Calculated properties

formula, space group, system, observed, functional, result
TiTaSiGe, Pmmm, +2% biaxial strain in the (001) plane, -, PET-OMat-S (machine-learned potential), elastic strain energy 4.487 meV atom⁻¹; mean in-plane stress σ∥ (positive = tensile) 2.270 GPa
Al2Ti4CN, P-3m1, uniaxial strain ε = -1% along [1-100], -, PET-OMAD-S (machine-learned potential), elastic strain energy 0.961 meV atom⁻¹; applied uniaxial stress (σ > 0 for tension) -2.344 GPa
FeNi, Pmm2, -, "Fe0.5Ni0.5 (alloy, Fm-3m): ordered moment 2.54 μB (single crystal, for Fe, 300 K, disordered, neutron scattering)", PBE, DOS within ~0.2 eV of EF 0.823 states/eV per atom; spin polarization P close to the Fermi level -60.15 %; max. atomic spin moment ms 2.678 μ_B
GeSi7, P-43m, -, -, LDA, V/N 20.0 Å³/atom
CuAu-ordered GaAs0.5P0.5, -, -, -, PBEsol, V/N 21.8 Å³/atom
AlAg, P-6m2, -0.8% equibiaxial strain in (0001), -, LDA, lattice parameter a 2.874 Å; unit-cell parameter c 4.363 Å; crystallographic density Dx 7.174 g/cc; mean distance to the closest neighbouring atom 2.741 Å; shortest Ag nearest-neighbour distance 2.741 Å; maximum first-shell bond length around silver 2.874 Å
ordered Zn0.25Cd0.75S, Cm, -, -, HSE06@PBE, calculated direct band gap 2.292 eV
RbOH, P21/m, -, -, GW (G0W0 from PBE), calculated VBM–CBM gap 5.81 eV
ordered GaTe0.5Se0.5, R3m, -, -, PBE+D3(BJ), mean distance to the closest neighbouring atom 2.518 Å; lattice parameter a 3.940 Å; unit-cell parameter c 24.21 Å; ⟨d⟩ from the Ga site to its 4 NNs 2.552 Å
B2 AuMg, Pm-3m, at 4 GPa, AuMg (Pm-3m) at ambient pressure: volume 17.48 Å³/atom (diffraction), MACE-MPA-0 (machine-learned potential), V/N 17.2 Å³/atom
In (indium), I4/mmm, -, "density 7.31 g/cm³ (A6, 298 K)", PBEsol, crystallographic density Dx 7.452 g/cc; mean distance to the closest neighbouring atom 3.277 Å
ordered Mg0.5Zn0.5O, P3m1, uniaxial strain ε = +1.2% along [0001], -, rigid-ion Morse (force field), V/N 11.9 Å³/atom
CrB4 (chromium tetraboride), Immm, "+3% (010) biaxial strain, out-of-plane dimension fixed", -, PET-OMAD-S (machine-learned potential), elastic strain energy 29.85 meV atom⁻¹; mean in-plane stress σ∥ (positive = tensile) 20.80 GPa
Sc2YLaO6, Cm, uniaxial strain ε = +1.5% along [100], -, r2SCAN, conduction-band effective mass 1.42 m₀
PbSeO3 (lead selenite), P21/m, uniaxial strain ε = +1% along [100], -, rev-vdW-DF2, maximum first-shell bond length around selenium 1.742 Å; mean lateral strain ε_lat -0.341 %
TaHf2SiO8, P-4m2, at 1.5 GPa, -, PBEsol, DOS within ~0.4 eV of EF 0.207 states/eV per atom